DFT results

formula  space group  case  theory  remark  result  experimental value
monoclinic Mg4SbPN6  Cm  -  AFQMC  -  cohesive energy 4.272 eV/atom  -
monoclinic MgCdZn2S4  Cm  +2.4% biaxial strain in the (001) plane  PET-OMat-S (machine-learned potential)  -  energy relative to the unstrained cell 6.607 meV/atom; mean in-plane stress, positive in tension 1.947 GPa  -
tetragonal V2MoCu  P4/mmm  -  GGA-PBEsol  -  bulk modulus 214 GPa  -
wurtzite ZnO  P63mc  +2.4% biaxial strain in the (10-10) plane  DD-r2SCANH  -  calculated smallest direct gap 3.141 eV  unstrained ZnO (P63mc): band gap 3.44 eV
cubic Fe3Ge  Pm-3m  +1.6% biaxial strain in the (001) plane, other dimensions held  BLYP  -  net magnetic moment 1.68 μB per atom  unstrained Fe3Ge (Pm-3m): net moment 1.65 μB/atom (by magnetisation measurements)
orthorhombic YMoN3  Ama2  +0.75% biaxial strain in the (010) plane  r²SCAN  -  static dielectric constant 25.8  -
tetragonal BiCuSeO  P4/nmm  -0.75% biaxial strain in the (001) plane  GGA-PBEsol  -  lowest optical phonon at the zone centre (negative if imaginary) 55.06 cm⁻¹; mean lattice thermal conductivity at 300 K 1.960 W/(m K); lattice thermal conductivity across the c axis at 300 K 2.459 W/(m K); mean lattice thermal conductivity at 300 K with a single isotope of each element 1.962 W/(m K)  BiCuSeO (P4/nmm): thermal conductivity 0.9 W/(m K) (298 K, total, undoped); unstrained BiCuSeO (P4/nmm): thermal conductivity 0.89 W/(m K) (polycrystal, 90% dense, 300 K, laser flash)
monoclinic Bi2InTe3SeCl  Cm  -  GGA-PBEsol  doubtful  mean electronic relative permittivity 17.44; long-wavelength refractive index (mean over directions) 4.176  -
AlP  P42/mnm  -  HSE  -  calculated smallest direct gap 2.598 eV  AlP (F-43m): smallest direct gap 3.6 eV (298 K, at zone centre)
L12 Pt3Ni  Pm-3m  -  MACE-MPA-0 (machine-learned potential)  -  lowest optical phonon at the zone centre (negative if imaginary) 109.9 cm⁻¹  -
cubic CaLaCoGa  F-43m  -  LDA  not the ground state; doubtful  volume 21.0 Å³ per atom  -
orthorhombic Ta2MoSi  Ama2  -  GGA-PBEsol  -  bulk modulus 232 GPa  -
Sr2Cr3As2O2  I-4m2  -2% biaxial strain in the (001) plane  LDA  -  calculated band gap 0.00 eV  -
orthorhombic CrAl2Ga2  Fmmm  -  GGA-PBEsol  doubtful: the cell and its end members may not have kept one structure  energy of mixing from CrGa4 and CrAl4 in the Im-3m structure -11.13 meV/atom  -
tetragonal In2GaAl2As5  I-4m2  -  r2SCAN+D3(BJ)-ATM  -  calculated band gap 1.00 eV  -
orthorhombic TaRuNiCu  Pmmm  -  GGA-PBEsol  -  bulk modulus 246 GPa  -
rhombohedral PbGeS2  R-3m  -  GGA-PBEsol  -  volume 22.2 Å³ per atom  -
ZnGaAsS  R3m  +0.75% biaxial strain in the (0001) plane  LDA  -  energy relative to the unstrained cell 1.206 meV/atom; mean in-plane stress, positive in tension 1.273 GPa  -
rhombohedral VB2  R-3m  -  r²SCAN  -  density 4.851 g/cm³; mean distance to the nearest neighbour 1.872 Å; lattice constant a 2.932 Å; lattice constant c 20.02 Å; mean distance from the V site to its 10 nearest neighbours 2.257 Å  VB2 (hexagonal, P6/mmm): density 5.1 g/cm³ (X-ray)
tetragonal ZrMoN  P4/nmm  -  GGA-PBEsol  without LO-TO splitting  highest zone-center phonon frequency 566 cm⁻¹  -
orthorhombic La2Co2NiPtAs4  C222  -  GGA-PBEsol  doubtful: the cell and its end members may not have kept one structure  energy of mixing from LaCoNiAs2 and LaCoPtAs2 in the I-4m2 structure -6.405 meV/atom  -
cubic Cs4IF3  Pm-3m  -  LDA  doubtful: the cell and its end members may not have kept one structure  energy of mixing from CsF and CsI in the Fm-3m structure 307.5 meV/atom  -
tetragonal CGe2Si5  I-42m  -  HSE  -  formation energy 0.13 eV per atom  -
trigonal ordered In0.5Ga0.5Sb  P3m1  -  AM05  -  volume 31.8 Å³ per atom  -